HSE06 predicts that ordered Ga0.75Al0.25As in R3m has a calculated direct band gap of 1.601 eV. As measured, Ga0.75Al0.25As (alloy, F-43m) has a band gap of 1.81 eV (film, 300 K, direct, reflectivity). PBE predicts that δ-WN in P-6m2 (+2.4% biaxial strain in the (0001) plane) has a mean atomic volume of 10.7 Å3/atom. Experimentally, unstrained WN (P-6m2) has a volume of 10.23 Å³/atom (diffraction). PBE+U+D3 gives AgCu3OS in R3m a me* of 1.07 m0. rev-vdW-DF2 gives ordered MoSe0.5S1.5 in P3m1 (+1.6% biaxial strain in the (0001) plane, other dimensions held) a directionally averaged hole effective mass (harmonic mean) of 0.785 m0, an E_strain of 7.034 meV/atom and a ⟨σ∥⟩ (tension positive) of 3.936 GPa. PET-OMAD-S (machine-learned potential) predicts that MgAg6Cl8 in Fm-3m has an incompressibility of 46 GPa. PET-OMAD-S+D3(BJ) (machine-learned potential) gives O5Ta2 in I4/mmm (at 2.5 GPa) a mean atomic volume of 18.4 Å3/atom. When O5Ta2 (Pmmm) at ambient pressure is measured, the volume is 12.73 Å³/atom (diffraction). PBE gives KNiPS4 in P42/mnm (+3% biaxial strain in the (001) plane, other dimensions held) (remark: doubtful) a directionally averaged hole effective mass (harmonic mean) of 4.638 m0. EAM (force field) gives WMo in Cmmm (+0.5% uniaxial strain along [001]) a lowest zone-center optical phonon frequency (negative if imaginary) of 147.9 cm^-1.